Calculated properties

Within PBEsol, NiFe in Pmm2 is found to have a magnetic moment of 1.6 Bohr magnetons per atom. Experimentally, NiFe (alloy, Fm-3m) has a saturation moment per atom of 1.64 μB (magnetic induction).